Simulation summary

trigonal HfTi3Al2C2 [P3m1, No. 156] | r2SCAN (remark: without LO-TO splitting) | highest zone-center phonon frequency 636 cm-1
B1 LiCl | LDA | longitudinal speed of sound in a polycrystal 5.818 km/s | transverse speed of sound in a polycrystal 3.465 km/s | elastic Debye temperature 460.1 K; vs lab value: longitudinal speed of sound 5.256 km/s (rock salt, 295 K, Hill average of measured single-crystal constants, ultrasonic pulse), transverse speed of sound 3.06 km/s (at 298 K), Debye temperature 429 K (NaCl structure, 0 K, from elastic constants, low-temperature limit)
bcc Ta | PBE | bulk modulus 197 GPa; vs lab value: bulk modulus 196.3 GPa
Heusler ZrCu2Al [Fm-3m, No. 225] | r2SCAN | elastic constant C44 70.39 GPa | Poisson's ratio (Hill average) 0.329 | longitudinal speed of sound in a polycrystal 5.586 km/s | transverse speed of sound in a polycrystal 2.819 km/s | elastic Debye temperature 382.2 K
NaCl-type LiI, +2% uniaxial strain along [001], other dimensions held | PBE0 | computed band gap 6.0 eV; vs lab value: unstrained LiI (Fm-3m): band gap 6.0 eV
wurtzite GaP | LDA | mean electron effective mass 0.17 m_e; vs lab value: GaP (F-43m): electron mass 0.25 m_e (n-type, cyclotron mass, B along [100], pulsed-field cyclotron resonance)
body-centered cubic Na | LDA | elastic constant C44 7.05 GPa | Poisson's ratio (Hill average) 0.349; vs lab value: C44 4.2 GPa (cubic, single crystal, 298 K, adiabatic), Poisson's ratio 0.34 (bcc, 298 K)
Cu3Au-type NbIr3 | LDA | bulk modulus 365 GPa
B2 IrAl, -1% biaxial strain in the (001) plane | r2SCAN (remark: without LO-TO splitting) | highest zone-center phonon frequency 302 cm-1
B1 PbSe | WC | volume 29 Å³/atom; vs lab value: volume 28.71 Å³/atom (diffraction)
tetragonal TiSiC2 [P-4m2, No. 115], -1% biaxial strain in the (110) plane | PBEsol | Poisson's ratio (Hill average) 0.365 | longitudinal speed of sound in a polycrystal 8.684 km/s | transverse speed of sound in a polycrystal 4.001 km/s | elastic Debye temperature 593.8 K
KICl2 [R-3m] | PBEsol | elastic constant C13 7.44 GPa | elastic constant C33 12.93 GPa | elastic constant C44 7.48 GPa | Poisson's ratio (Hill average) 0.357 | longitudinal speed of sound in a polycrystal 2.261 km/s | transverse speed of sound in a polycrystal 1.066 km/s
tetragonal Al2AsSb [P-4m2, No. 115], at 2 GPa | WC | computed band gap 0.6 eV
T2-MgAl2C2, -1% uniaxial strain along [11-20] | HSE03 | computed band gap 2.3 eV
cubic diamond (C) | PBE | bulk modulus 433 GPa; vs lab value: bulk modulus 440 GPa (diamond)
trigonal ScAlN2 [P3m1, No. 156] | PBEsol | bulk modulus 162 GPa